Computed values

With rigid-ion Morse (force field), we obtain for trigonal BaSr2ZnSi2O8 (space group P-3m1, #164) an average volume per atom of 13 Å³ per atom.

Calculations on SrCaCdI6 (space group P312) with DFT-LDA yield an average volume per atom of 38 Å³ per atom.

With LC-ωPBE+SOC, we obtain for rhombohedral ordered SnS0.25Se0.75 (space group R-3m, #166) (-1.2% uniaxial deformation along [1-100]) (remark: doubtful: the cells may be in different spin or electronic states, so their differences needn't come from the stated change) an average volume per atom of 26 Å³ per atom.

With DFT (PBEsol), we obtain for trigonal TiW5 (space group P-3m1, #164) an average volume per atom of 16 Å³ per atom.

Calculations on monoclinic Ta2CSeS (space group Cm, #8) with r2SCAN+D3(BJ) yield an average volume per atom of 16 Å³ per atom.

Calculations on OsSi2 (space group P4/mmm) with DFT-LDA yield an average volume per atom of 14 Å³ per atom.

With optB88-vdW, we obtain for hexagonal Rb5NaH6 (space group P-62m, #189) an average volume per atom of 22 Å³ per atom.

With r2SCAN meta-GGA, we obtain for hexagonal ordered Mo0.75W0.25N2 (space group P-6m2, #187) an average volume per atom of 9 Å³ per atom.

Calculations on HgZn4Se3Te2 (space group Imm2) with r2SCAN meta-GGA yield an average volume per atom of 26 Å³ per atom.

With MACE-MPA-0 (machine-learned potential), we obtain for Cr4N (space group Cmmm) (at 5 GPa) an average volume per atom of 10 Å³ per atom.

Calculations on hexagonal KGaC (space group P63/mmc, #194) with DFT (PBEsol) yield an average volume per atom of 18 Å³ per atom.

With PET-MAD-S 1.6 (machine-learned potential), we obtain for Hf3Pt2 (space group P-3m1) an average volume per atom of 21 Å³ per atom.

With r2SCAN+D3(BJ), we obtain for 2H-tungsten(IV) selenide (at a pressure of 4.5 GPa) an average volume per atom of 19 Å³ per atom. Experiment gives WSe2 (P63/mmc) at ambient pressure a volume of 20.26 Å³/atom (diffraction).

With r2SCAN+D3(BJ)-ATM+SOC, we obtain for tetragonal BaMg3La2 (space group P4/mmm, #123) (-3% uniaxial deformation along [110]) an average volume per atom of 33 Å³ per atom.

Calculations on cubic HfRuFeAl (space group F-43m, #216) with r2SCAN meta-GGA yield an average volume per atom of 14 Å³ per atom.

With PBEsol+SOC, we obtain for tetragonal Si3GeSn2 (space group I-4m2, #119) (under biaxial strain of +1% in the (001) plane) an average volume per atom of 26 Å³ per atom.

Calculations on orthorhombic CdHg3S3Te (space group Pmn21, #31) with r2SCAN meta-GGA yield an average volume per atom of 28 Å³ per atom.

With PET-OMat-S (machine-learned potential), we obtain for trigonal Ga2AlPAs2 (space group P3m1, #156) (under biaxial strain of +0.75% in the (0001) plane) an average volume per atom of 23 Å³ per atom.

Calculations on tetragonal MgCd2Sn2Te5 (space group I-4m2, #119) with vdW-DF3-opt2 yield an average volume per atom of 38 Å³ per atom.

Calculations on monoclinic AgAuS (space group P21/m, #11) (under biaxial strain of +1% in the (100) plane) with SevenNet-l3i5+D3(BJ) (machine-learned potential) yield an average volume per atom of 22 Å³ per atom.

Calculations on Nb2RuN (space group P-6m2) with DFT (PBEsol) yield an average volume per atom of 13 Å³ per atom.

Calculations on tetragonal Ti4Cu3Hg (space group I4/mmm, #139) with r2SCAN meta-GGA yield an average volume per atom of 15 Å³ per atom.

Calculations on hexagonal CaTe (calcium monotelluride) (space group P63/mmc, #194) (1.5 GPa, wurtzite starting geometry) with PET-OMat-S+D3(BJ) (machine-learned potential) yield an average volume per atom of 37 Å³ per atom. In the lab, CaTe (Fm-3m) at ambient pressure shows a volume of 31.93 Å³/atom (diffraction).

Calculations on hexagonal NbAuAl (space group P-6m2, #187) with r2SCAN+rVV10 yield an average volume per atom of 17 Å³ per atom.

With SOGGA11, we obtain for orthorhombic MoPt5 (space group Cmmm, #65) an average volume per atom of 15 Å³ per atom.

With DFT-LDA, we obtain for monoclinic ZnSnSbP (space group Cc, #9) an average volume per atom of 25 Å³ per atom.

Calculations on LaY3Se8 (space group Cm) with PET-OMAD-S+D3(BJ) (machine-learned potential) yield an average volume per atom of 25 Å³ per atom.

Calculations on hexagonal SrPd2In (space group P63/mmc, #194) (+1% uniaxial deformation along [11-20]) with HSEsol yield an average volume per atom of 23 Å³ per atom.

Calculations on KSePS (space group Cc) with MACE-MPA-0 (machine-learned potential) yield an average volume per atom of 31 Å³ per atom.

With r2SCAN meta-GGA, we obtain for In3P2N (space group Imm2) an average volume per atom of 22 Å³ per atom.

With PET-OMat-S+D3(BJ) (machine-learned potential), we obtain for cubic aluminium antimonide (under biaxial strain of +2% in the (111) plane) an average volume per atom of 30 Å³ per atom. Experimentally, unstrained AlSb (F-43m) has a volume of 28.86 Å³/atom (diffraction).

Calculations on orthorhombic La3ZnCdSn2 (space group Imm2, #44) with r2SCAN meta-GGA yield an average volume per atom of 30 Å³ per atom.